Calculated properties

Experimentally, CuAl0.25Ga0.75Te2 (alloy, I-42d) has a band gap of 1.34 eV (nanostructure). HSE06 gives Cu4AlGa3Te8 (C2) a theoretical band gap of 1.4 eV.